Computed values

Formula; Space group; System; Functional; Result; expt.
NiPt₆Fe; P4/mmm; -1% biaxial strain in the (001) plane; WC; net spin moment 0.60 μB per atom; -
Cs2UO2Cl4; C2/m; +4.5% biaxial strain in the (010) plane; GGA-PBEsol; "E_strained − E_unstrained 8.077 meV per atom; mean in-plane stress (negative in compression) 0.912 GPa"; -
SrAt₂; P-3m1; -; HSE06+D3; calculated bandgap energy 3.79 eV; -
AsNi₂GaO₆; R3; -; GGA-PBEsol; "VRH shear modulus G 84.75 GPa; isotropic Young's modulus in the Voigt–Reuss–Hill (VRH) scheme 223.1 GPa; c11 343.2 GPa; c12 161.7 GPa; c13 132.7 GPa"; -
Bi₂Sb₂Se₃Te₃; Pm; -; r²SCAN; volume 31.7 Å^3/atom; -
high quartz (SiO₂); -; +1.6% uniaxial strain along [0001]; r²SCAN; calculated bandgap energy 6.24 eV; unstrained SiO2 (α-quartz, P3121): band gap = 8.9 eV
CH₂ClI; Pna2₁; -; PET-OMat-S+D3(BJ) (machine-learned potential); volume 19.3 Å^3/atom; volume = 20.71 Å³/atom (180 K, diffraction)
Cd₃PbSeTe₃; R3m; -; PBE0; calculated bandgap energy 2.29 eV; -
Pt₂TiS₅Se; P3m1; +1% biaxial strain in the (0001) plane; r2SCAN+D3(BJ); out-of-plane strain normal to (0001) -1.345 %; -
Al₄NiRu₃; Cmmm; -; r²SCAN; formation energy -0.77 eV/atom; -
Ga₃Al₃S₆TeSe₂; Cm; +3% biaxial strain in the (001) plane, other dimensions held; GGA-PBEsol; "reciprocal of the direction-averaged inverse hole effective mass 0.808 mₑ; E_strained − E_unstrained 10.36 meV per atom; mean in-plane stress (negative in compression) 2.398 GPa"; -
AlH3; R-3c; at 10 GPa; LDA; conduction-band effective mass 0.33 mₑ; -